Crystal & Symmetry & Case & Method & Remark & Result & expt. \\
\hline
orthorhombic CCsNO & No. 62 & - & MACE-MPA-0 (machine-learned potential) & - & ΔHf -1.1 eV/atom & - \\
orthorhombic LaOPZn & No. 59 & neutral oxygen self-interstitial (Oᵢ), +0.5% biaxial epitaxial strain on (100) (ordered-phase indexing), 32-atom simulation cell, elemental phases as reference & SevenNet-0 (machine-learned potential) & - & E_f -1.6 eV & - \\
rhombohedral ordered Ge₁.₅Sn₁.₅N₄ & No. 166 & bismuth substitutional on tin (Bi_{Sn}), substitution level 1/6 & vdW-DF-cx & - & calculated highest occupied to lowest unoccupied eigenvalue gap 0.000 eV & - \\
KNaI2 & R-3m & - & PBEsol & - & CBM effective mass 0.29 mₑ & - \\
orthorhombic NiPdSi₂ & No. 26 & - & PBEsol & - & volume per atom 13 A^3/atom & - \\
hexagonal La₂O₃ & - & neutral oxygen-site vacancy (V_{O}) (4-fold site), 30-atom supercell, O-rich conditions & PBE & doubtful: it includes the strain energy of another functional's geometry & E_f 6.4 eV & - \\
hexagonal C₂SiTi & No. 186 & - & PBEsol & - & frequency of the lowest Γ-point optical mode (negative values denote imaginary frequencies) 103.0 1/cm & - \\
AlCo & P-6m2 & (11-20) surface, 8.1 Å film & PBEsol & - & electron work function 4.2 eV & - \\
tetragonal CHfNZr & No. 123 & (110) facet, 6.9 Å slab & PBE & - & DOS within ~0.2 eV of EF 0.279 states/eV per atom & - \\
rock-salt HfN & Fm-3m & (001) surface, 15.9 Å film & r2SCAN & doubtful: it includes the strain energy of another functional's geometry & γ_surf 1.8 J m-2 & - \\
orthorhombic LaLuO₃ & - & (001) facet, 11.6 Å slab & PBE+D3(BJ) & - & calculated direct band gap 3.308 eV & bulk LaLuO3 (perovskite, Pnma): optical gap 5.6 eV \\
orthorhombic GaN & No. 36 & magnesium substitutional on gallium (Mg_{Ga}), doped at 1 in 16, biaxially strained by -1.2% in the (11-20) plane & PBEsol & - & substitutional energy 1.2 eV & - \\
rhombohedral ordered AlAs₀.₅Sb₀.₅ & No. 160 & tin substitutional on aluminum (Sn_{Al}) (next to 3 As and 1 Sb), substitution level 1/14 & PBEsol+D3 & doubtful & total spin magnetic moment of the cell 0.228 μB; largest on-site spin moment 0.020 μB & - \\
WMoTe4 & Cm & - & GLLB-SC & doubtful & CBM effective mass 0.46 mₑ & - \\
rhombohedral Bi2Se3 & R-3m & sheet, 1 layer & PBEsol+D3(BJ) & doubtful: it includes the strain energy of another functional's geometry & ΔHf -0.2 eV/atom & - \\
orthorhombic MoSi₆W₂ & No. 21 & - & PET-MAD-S 1.6 (machine-learned potential) & - & ΔHf -0.3 eV/atom & - \\
monoclinic Ge₄PbSiSn₂ & No. 6 & - & r2SCAN & - & volume per atom 27 A^3/atom & - \\
monoclinic Al₂As₃Ga₄P₂Sb & No. 8 & - & GFN1-xTB (tight binding) & - & longitudinal sound velocity vl (polycrystalline) 4.827 km/s; polycrystalline transverse sound velocity 2.582 km/s; θD from elastic constants 300.1 K & - \\
orthorhombic N₂TaW & No. 44 & - & r2SCAN & - & DOS within ~0.2 eV of EF 0.337 states/eV per atom; mean carrier speed at the Fermi energy 5.553 10⁵ m/s & - \\
monoclinic Se₃TeTiZr & No. 6 & 2D sheet, 2-layer & PBE+D3(BJ) & - & calculated energy gap 0.0 eV & - \\
BiSbBr6 & R3 & - & optB88-vdW & - & calculated direct band gap 2.349 eV & - \\
Li2ClBr & R-3m & neutral Li vacancy, 28-atom cell, from the pure elements & r2SCAN & doubtful: it includes the strain energy of another functional's geometry & E_f 4.4 eV & - \\
2H-Te₂W & No. 194 & - & HSE06@PBE & - & calculated direct band gap 1.508 eV & - \\
tetragonal Al₃CuLa & No. 107 & (100) facet, 6.4 Å slab & r2SCAN & doubtful: it includes the strain energy of another functional's geometry & γ_surf 1.4 J m-2 & - \\
sphalerite (SZn) & - & (110) facet, 3.9 Å slab & LDA & - & ionisation energy 6.4 eV & ionisation energy 7.5 eV ((110) face, photoemission) \\
Hf3Zr2S10 & C2/m & sheet, 1 layer & rev-vdW-DF2 & - & ΔHf -1.7 eV/atom & - \\
triclinic MoReS₂Se₂ & No. 1 & arsenic substitutional on sulfur (As_{S}) (site 4 of 4), substitution level 1/8 & PBE+D3(BJ) & - & cell parameter a 3.184 Å; length of lattice vector b 5.527 Å; lattice parameter c 12.86 Å; average distance from the dopant site to its 3 nearest neighbors 2.555 Å; per-atom volume change ΔV/V0 0.341 % & - \\
trigonal CHfN₂Ti₂ & No. 164 & neutral hafnium-site vacancy (V_{Hf}), 24-atom host supercell & r2SCAN & - & average nearest-neighbor outward relaxation at the defect site 0.108 Å; largest atomic shift in the host crystal 0.109 Å & - \\
NiSi2 & Fm-3m & (110) surface, 9.6 Å film & LDA & - & electron work function 5.0 eV & NiSi2 (Fm-3m): work function 5.03 eV \\
LiMg2 & P63/mmc & (0001) surface, 22.7 Å film & r²SCAN+D3(BJ) & - & electron work function 3.9 eV & - \\
orthorhombic ordered Ta₅Ge₁.₅Si₁.₅ & No. 42 & neutral germanium-site vacancy (V_{Ge}) (next to 1 Si and 8 Ta), 32-site supercell, all Δμ = 0 relative to the elemental phases & revTPSS & doubtful: it includes the strain energy of another functional's geometry & E_f 2.7 eV & - \\
rhombohedral BaCeF₂O₂ & No. 160 & - & SevenNet-l3i5 (machine-learned potential) & - & frequency of the lowest Γ-point optical mode (negative values denote imaginary frequencies) 58.44 1/cm & - \\